Computed values

Co2Ge in P-62m was studied in HSE06 (remark: doubtful: the cell isn't fully relaxed), where its volume per atom equals 13 Å3/atom.

Within PBEsol, Mo₃MnAl₂C₂ in P3m1, #156 is found to have a volume per atom of 12 Å3/atom.

Within r2SCAN, Nb2WSi3C6 in P3m1 is found to have a volume per atom of 12 Å3/atom.

MnFeCo2As2 in Pmc21 was studied in MACE-MPA-0 (machine-learned potential), where its volume per atom equals 13 Å3/atom.

Rb₂SnH₅F in I4mm, #107 was studied in BEEF-vdW, where its volume per atom equals 19 Å3/atom.

Within PET-OMat-S+D3(BJ) (machine-learned potential), Ba₃ZrTi₂O₉ in Amm2, #38 ((001) plane strained biaxially by -0.5%) is found to have a volume per atom of 13 Å3/atom.

V₆MnCo in Amm2, #38 was studied in r2SCAN, where its volume per atom equals 12 Å3/atom.

Within HSE06, AgTeS2 in Pmn21 (at 4 GPa) is found to have a volume per atom of 22 Å3/atom.

Experiment gives unstrained RhSb2 (P21/c) a volume of 21.58 Å³/atom (diffraction). arsenopyrite-type rhodium diantimonide (uniaxial [100] strain of -1.2%) was studied in PET-MAD-S 1.6 (machine-learned potential), where its volume per atom equals 22 Å3/atom.

Ag₃CuSe₂ in R32, #155 ((112̄0) plane strained biaxially by -1%) was studied in BEEF-vdW, where its volume per atom equals 23 Å3/atom.

Within SevenNet-l3i5+D3(BJ) (machine-learned potential), LiO2F in P42/ncm is found to have a volume per atom of 14 Å3/atom.

Experimentally, SrMgF4 (P21) has a volume of 13.20 Å³/atom (150 K, diffraction). SrMgF4 in I41/a was studied in SevenNet-l3i5 (machine-learned potential), where its volume per atom equals 15 Å3/atom.